* orthorhombic ordered Mg0.25Hg0.75Se0.5Te0.5 [Cmm2]: PET-OMAD-S (machine-learned potential) average volume per atom 31.0 Å³ per atom
* tetragonal Fr2MnI4Cl2 [I4/mmm]: HISS average volume per atom 40.6 Å³ per atom
* monoclinic ordered Hg0.25Zn0.5Cd0.25S0.25Se0.75 [Cm]: DFT-PBEsol average volume per atom 24.3 Å³ per atom
* rhombohedral CsNa2RhCl6 [R-3], at 6 GPa: DFT-PBEsol average volume per atom 22.6 Å³ per atom
* tetragonal Ca4BiTe2Br [I4/mmm], at 2 GPa: SOGGA11 average volume per atom 31.8 Å³ per atom
* rock salt CaTe, +3% biaxial strain in the (110) plane: OFR2 average volume per atom 32.5 Å³ per atom; vs observed: unstrained CaTe (Fm-3m): volume = 31.93 Å³/atom (diffraction)
* trigonal BaAl2C2 [P-3m1]: DFT-r2SCAN average volume per atom 15.3 Å³ per atom
* ZrNbN2 [P4/mmm]: DFT-HSE06 average volume per atom 11.2 Å³ per atom
* CsRbAu2Br2F4 [Cm]: WC (remark: doubtful: it relaxed to a cell whose proportions differ from the given one's by over 8%) average volume per atom 24.7 Å³ per atom
* cubic ZrNbAl4 [F-43m]: DFT-r2SCAN average volume per atom 16.6 Å³ per atom
* tetragonal WPtAu [P4/nmm]: HISS average volume per atom 16.0 Å³ per atom
* Mg5Cu [P-62m]: DFT-PBEsol average volume per atom 19.5 Å³ per atom
* tetragonal Ti3Mn2Ru [P4/mmm]: DFT-r2SCAN (remark: doubtful) average volume per atom 14.0 Å³ per atom
* tetragonal BeNaAgSiSe4 [I-4]: MACE-MPA-0+D3(BJ) (machine-learned potential) (remark: doubtful: it relaxed to a cell whose proportions differ from the given one's by over 8%) average volume per atom 21.8 Å³ per atom
* orthorhombic ordered CsSnBr1.5ClI0.5 [Amm2]: DFT-PBEsol average volume per atom 38.0 Å³ per atom
* tetragonal BaPtCuGe2 [I-4m2]: DFT (LDA) average volume per atom 20.1 Å³ per atom
* tetragonal ordered MgMnSi0.75Ge0.25 [I4mm], +0.5% uniaxial strain along [110]: PET-OMat-S (machine-learned potential) (remark: not the ground state) average volume per atom 15.7 Å³ per atom
* trigonal Ta2NbMoP4 [P3m1]: vdW-DF3-opt1 average volume per atom 15.4 Å³ per atom
* orthorhombic ordered Sr0.5Ca0.5IrFeGe2 [C222]: SevenNet-l3i5 (machine-learned potential) average volume per atom 18.3 Å³ per atom
* cubic Ru3Si [Fm-3m]: DFT-r2SCAN average volume per atom 13.5 Å³ per atom
* rhombohedral ordered In0.6Ga0.2Al0.2P [R3m]: DFT (LDA) average volume per atom 22.8 Å³ per atom
* BaP2O6 [P-31m]: PET-MAD-S 1.6 (machine-learned potential) average volume per atom 11.8 Å³ per atom; vs observed: BaP2O6 (P212121): volume = 14.08 Å³/atom (diffraction)
* La2MnSn [R3m]: DFT-HSE06 (remark: not the ground state) average volume per atom 30.9 Å³ per atom
* tetragonal Mg2ZnNi [P4/mmm]: TPSS average volume per atom 15.4 Å³ per atom